Calculated properties

Compound  Symmetry  Functional  Remark  Result  observed
Ti6Ge  P-6m2  DFT-r2SCAN  -  largest atomic magnetic moment 0.63 Bohr magnetons; magnetization 0.01 T; magnitude of the spin polarisation P at the Fermi energy 4 %  -
Ta2VBi  P21/m  r²SCAN+rVV10  -  largest atomic magnetic moment 1.66 Bohr magnetons; magnetization 0.01 T; magnitude of the spin polarisation P at the Fermi energy 2 %; energy gain of the FM state over the most stable alternative spin configuration -31 meV per magnetic atom  -
Sr2Cu3Co2N3  P42/mmc  DFT-r2SCAN  -  largest atomic magnetic moment 1.85 Bohr magnetons; magnetization 0.33 T; magnitude of the spin polarisation P at the Fermi energy 90 %; energy gain of the FM state over the most stable alternative spin configuration 5 meV per magnetic atom  -
YNiO4B  P21/c  r²SCAN+U  -  largest atomic magnetic moment 1.69 Bohr magnetons; magnetization 0.00 T; energy gain of the FM state over the most stable alternative spin configuration -3 meV per magnetic atom  -
BaZrNbSe5  P-1  DFT-r2SCAN  the magnetic order is undecided  largest atomic magnetic moment 0.11 Bohr magnetons; magnetization 0.01 T; magnitude of the spin polarisation P at the Fermi energy 15 %; energy gain of the FM state over the most stable alternative spin configuration 2 meV per magnetic atom  -
FeCuBaO3  Ima2  r²SCAN+U  -  largest atomic magnetic moment 3.66 Bohr magnetons; magnetization 0.00 T; energy gain of the FM state over the most stable alternative spin configuration -199 meV per magnetic atom  -
Mn3Rh4O11H  P-6m2  DFT-r2SCAN  the magnetic order is undecided  largest atomic magnetic moment 2.94 Bohr magnetons; magnetization 0.00 T; magnitude of the spin polarisation P at the Fermi energy 0.00 %  -
TlPr2MnTe5  Pbam  DFT-r2SCAN  4f moments left out; the magnetic order is undecided  largest atomic magnetic moment 4.02 Bohr magnetons; magnetization 0.15 T; magnitude of the spin polarisation P at the Fermi energy 100 %; energy gain of the FM state over the most stable alternative spin configuration 2 meV per magnetic atom  -
NbMn4Ga2C3  R-3m  DFT-r2SCAN  -  largest atomic magnetic moment 2.43 Bohr magnetons; magnetization 0.07 T; magnitude of the spin polarisation P at the Fermi energy 10 %; energy gain of the FM state over the most stable alternative spin configuration -26 meV per magnetic atom  -
Mn3Zn  Cmcm  DFT-r2SCAN  -  largest atomic magnetic moment 3.80 Bohr magnetons; magnetization 0.76 T; magnitude of the spin polarisation P at the Fermi energy 4 %; energy gain of the FM state over the most stable alternative spin configuration -131.5 meV per magnetic atom  -
Ni2CoP  I-4  r²SCAN+rVV10  the magnetic order is undecided  largest atomic magnetic moment 0.89 Bohr magnetons; magnetization 0.00 T; magnitude of the spin polarisation P at the Fermi energy 0.00 %; energy gain of the FM state over the most stable alternative spin configuration -3 meV per magnetic atom  -
MnBr2  P-3m1  r²SCAN+U+rVV10  -  largest atomic magnetic moment 4.56 Bohr magnetons; magnetization 0.57 T; energy gain of the FM state over the most stable alternative spin configuration -10 meV per magnetic atom  MnBr2 (trigonal, P-3m1): ordered moment = 5 μB (for Mn, 1.35 K)
BeCoMn2  P42/mnm  DFT-r2SCAN  -  largest atomic magnetic moment 3.34 Bohr magnetons; magnetization 0.00 T; magnitude of the spin polarisation P at the Fermi energy 0.00 %; energy gain of the FM state over the most stable alternative spin configuration -162 meV per magnetic atom  -
TiZrO3  Pca21  r²SCAN+U  -  largest atomic magnetic moment 0.82 Bohr magnetons; magnetization 0.00 T  -
InFeZnO4  P21/m  r²SCAN+U  -  largest atomic magnetic moment 3.79 Bohr magnetons; magnetization 0.00 T; energy gain of the FM state over the most stable alternative spin configuration -103.2 meV per magnetic atom  -
Mn8InGa  I4/mmm  DFT-r2SCAN  -  largest atomic magnetic moment 3.86 Bohr magnetons; magnetization 0.02 T; magnitude of the spin polarisation P at the Fermi energy 11 %  -
CoBr2  P42/nmc  r²SCAN+U  -  largest atomic magnetic moment 2.60 Bohr magnetons; magnetization 0.00 T; energy gain of the FM state over the most stable alternative spin configuration -26.9 meV per magnetic atom  CoBr2 (P-3m1): ordered moment = 2.8 μB (for Co, neutron diffraction)
ZrCu2O4  P-1  DFT-r2SCAN  -  largest atomic magnetic moment 0.60 Bohr magnetons; magnetization 0.00 T; energy gain of the FM state over the most stable alternative spin configuration -36 meV per magnetic atom  -
Al2Mn6NbTi3  P3m1  DFT-r2SCAN  -  largest atomic magnetic moment 2.82 Bohr magnetons; magnetization 0.02 T; magnitude of the spin polarisation P at the Fermi energy 1 %  -
Cu4MgO5  C2/c  DFT-r2SCAN  -  largest atomic magnetic moment 0.60 Bohr magnetons; magnetization 0.00 T; energy gain of the FM state over the most stable alternative spin configuration -79 meV per magnetic atom  -
CuBiBaF7  P-1  DFT-r2SCAN  the magnetic order is undecided  largest atomic magnetic moment 0.78 Bohr magnetons; magnetization 0.08 T; energy gain of the FM state over the most stable alternative spin configuration 0.0 meV per magnetic atom  -
IrZrYO6  P21/c  DFT-r2SCAN  -  largest atomic magnetic moment 0.67 Bohr magnetons; magnetization 0.00 T; energy gain of the FM state over the most stable alternative spin configuration -41 meV per magnetic atom  -
HfFe2Se4  P-1  r²SCAN+rVV10  -  largest atomic magnetic moment 3.21 Bohr magnetons; magnetization 0.01 T; energy gain of the FM state over the most stable alternative spin configuration -281 meV per magnetic atom  -
LiY  Cmcm  DFT-r2SCAN  the magnetic order is undecided  largest atomic magnetic moment 0.43 Bohr magnetons; magnetization 0.15 T; magnitude of the spin polarisation P at the Fermi energy 4 %; energy gain of the FM state over the most stable alternative spin configuration 1 meV per magnetic atom  -
pyrochlore Lu2V2O7  Fd-3m  r²SCAN+U  -  largest atomic magnetic moment 0.84 Bohr magnetons; magnetization 0.19 T; energy gain of the FM state over the most stable alternative spin configuration 6 meV per magnetic atom  ordered moment = 0.97 μB (powder, for V, 5 K, SQUID saturation moment per V), saturation moment per atom = 0.169 μB (pyrochlore, 4.2 K)
AlCo2Pr2  Immm  DFT-r2SCAN  4f moments left out  largest atomic magnetic moment 1.53 Bohr magnetons; magnetization 0.26 T; magnitude of the spin polarisation P at the Fermi energy 5 %; energy gain of the FM state over the most stable alternative spin configuration 21 meV per magnetic atom  -
NiNbF8  R3  r²SCAN+U+rVV10  the magnetic order is undecided  largest atomic magnetic moment 1.97 Bohr magnetons; magnetization 0.16 T; magnitude of the spin polarisation P at the Fermi energy 100 %; energy gain of the FM state over the most stable alternative spin configuration 0.0 meV per magnetic atom  -
VSiO3  R-3  r²SCAN+U  -  largest atomic magnetic moment 2.13 Bohr magnetons; magnetization 0.00 T; energy gain of the FM state over the most stable alternative spin configuration -340 meV per magnetic atom  -
CrFeNi2  P-1  DFT-r2SCAN  -  largest atomic magnetic moment 3.15 Bohr magnetons; magnetization 1.10 T; magnitude of the spin polarisation P at the Fermi energy 49 %  -
NbV3Cr4Al4  P-3m1  DFT-PBEsol  -  largest atomic magnetic moment 1.80 Bohr magnetons; magnetization 0.29 T; magnitude of the spin polarisation P at the Fermi energy 1 %  -
CrCo2Li3O6  P-3m1  r²SCAN+U  -  largest atomic magnetic moment 2.38 Bohr magnetons; magnetization 0.00 T; energy gain of the FM state over the most stable alternative spin configuration -87 meV per magnetic atom  -
InPtFeO5  Cm  r²SCAN+U  -  largest atomic magnetic moment 3.98 Bohr magnetons; magnetization 0.00 T; energy gain of the FM state over the most stable alternative spin configuration -119 meV per magnetic atom  -